Benchmark for K3Sn(HF2)F6 (C2/c)

Volume. Calculations give 16.09 Å³/atom with r2SCAN. Experiment gives 16.17 Å³/atom (diffraction).